Computed values

When a (001)-cut slab of Au2Ti (thickness ~13 Å, Hg replacing the outermost Au atoms) is calculated with DFT (PBEsol), the average distance from each atom to its closest neighbor is 2.809 angstrom, the vertical height h between the lowest and highest atoms is 11.73 angstrom and the nearest-neighbour distance from a substitution site to the rest of the slab is 2.909 angstrom.

When Zn5CdS2O4 (#156) is calculated with DFT-LDA (remark: doubtful), the c44 is 25.33 GPa, the Poisson's ratio (Voigt–Reuss–Hill average) is 0.370, the longitudinal wave speed c_L in a polycrystal is 5.368 km/s, the polycrystalline shear wave velocity is 2.436 km/s and the Debye temperature derived from elastic moduli is 337.3 K.

We ran DFT (PBEsol) on the (11-20) surface of ScCuS2 (P3m1) (7.4 Å film) and found that its average distance from each atom to its closest neighbor is 2.282 angstrom, its film thickness (nucleus to nucleus) is 5.910 angstrom and its closest atom–atom distance is 2.202 angstrom.

When β-V2O5 is calculated with optB88-vdW, the directionally averaged hole effective mass (harmonic mean) is 2.777 m_0.

We ran DFT (PBEsol) on Cs3CuO (P63/mmc) and found that its V/N is 37.3 Å^3/atom.

We ran DFT (PBEsol) on IrTiSi2 (001) (#11) (12.0-Å-thick slab) and found that its surface energy σ is 2.11 J/m2.

We ran DFT (PBEsol) on Ti2PbSrO6 (#121) (remark: doubtful) and found that its effective mass of electrons is 0.62 m_0.

We ran DFT-LDA on a gallium atom occupying a zinc lattice site (Ga_Zn) in ZnCd3S4 (#156) (1 in every 4, with -2.4% equibiaxial strain parallel to (0001) in the ordered crystal's frame) and found that its energy of substitution is 1.21 eV.

We ran TPSS on a (001) film of TiO2 (about 9 Å thick, with Se for the outermost O) and found that its E_vac − E_CBM is 5.00 eV.

Experimentally, BiLi3 (Fm-3m) has a band gap of 0.7 eV (thermal gap). When cubic BiLi3 (#225) is calculated with DFT (PBE), the calculated max. energy gap near E_F is 0.380 eV and the calculated HOMO-LUMO gap is 0.380 eV.

When neutral selenium on the molybdenum site (Se_Mo) in MoWSe3Te (#156) (24-atom simulation cell, with respect to the elemental phases) is calculated with DFT (PBEsol) (remark: doubtful: it includes the strain energy of another functional's geometry), the formation energy is 4.48 eV.

Measurements on Ge (diamond cubic, Fd-3m) find a vacancy formation energy of 2 eV (approximate, charged vacancies, quenching). When a neutral vacancy (Va_Ge) in lonsdaleite Ge (biaxially strained by +1.2% in the (0001) plane, supercell of 36 atoms, pure-element chemical potentials) is calculated with AM05 (remark: doubtful: it includes the strain energy of another functional's geometry), the formation energy is 2.24 eV.

Experimentally, bulk NaNO2 (Imm2) has an optical gap of 3.22 eV (77 K, optical absorption onset). When ferroelectric NaNO2 (110) (8.9-Å-thick slab) is calculated with DFT (PBEsol), the calculated minimum direct energy gap is 2.525 eV.

When a (101)-cut slab of Ga2ZnS4 (thickness: approx. 9 Å, indexing: ordered cell, substitution: Te for outermost S) is calculated with HSE06@PBE, the E_vac − E_CBM is 3.57 eV.

When Al8CuRhPtCo (#65) is calculated with PET-OMat-S (machine-learned potential) (remark: doubtful: the cell and its end members may not have kept one structure), the mixing energy relative to CoRh2CuAl8 and CoPt2CuAl8 in the Cmmm structure is 3.614 meV atom⁻¹.

We ran PET-OMat-S (machine-learned potential) on the (100) surface of Ni4As3Bi (Imm2) (5.5 Å film) and found that its surface energy σ is 0.85 J/m2.